First-principles data

Calculations on Pb4V2O4(Se2O5)(SeO3)4 (Fdd2) with HSE06 yield a calculated VBM–CBM gap of 3.78 eV.

Calculations on Rb4Ge(P2S6)2 (C2/c) with B3LYP yield a calculated VBM–CBM gap of 3.60 eV. As measured, Rb4Ge(P2S6)2 (monoclinic) has a band gap of 3.0 eV.

Calculations on zircon-type erbium orthovanadate with HSEsol (remark: 4f levels left out) yield a calculated VBM–CBM gap of 4.57 eV.

With G0W0@HSE06, we obtain for α-cesium chloride (Pm-3m) (on the r2SCAN+rVV10 structure) a calculated VBM–CBM gap of 8.58 eV. In experiments on it, the band gap is 8.3 eV (CsCl type, mostly low-temperature values).

With SCAN, we obtain for chalcopyrite silver indium sulfide a calculated VBM–CBM gap of 0.73 eV. As measured, it has a band gap of 1.9 eV (chalcopyrite, direct, at unspecified low temperature, electroreflectance).

With G0W0@HSE06, we obtain for B1 rubidium fluoride (on the r2SCAN structure) a calculated VBM–CBM gap of 10.39 eV. Measurements on it find a band gap of 10.3 eV (rock salt, mostly low-temperature values).

With HSEsol, we obtain for Sr2InNbO6 (P21/c) a calculated VBM–CBM gap of 5.42 eV.

Calculations on scheelite-type calcium molybdate (I41/a) with rev-vdW-DF2 yield a calculated VBM–CBM gap of 3.32 eV. Experiment gives it a band gap of 4.76 eV (single crystal, optical absorption edge).